Calculated properties

VTcOF5·4H2O (#4), element: V
functional: PBEsol+U+V (U and V by linear response)
PBEsol+U+V band gap: 3.13 eV

thortveitite-type manganese pyrovanadate, element: Mn
functional: PBEsol+U+V (U and V by linear response)
PBEsol+U+V band gap: 2.66 eV
measured: band gap 1.75 eV (beta, monoclinic thortveitite-like, powder, UV-vis diffuse reflectance)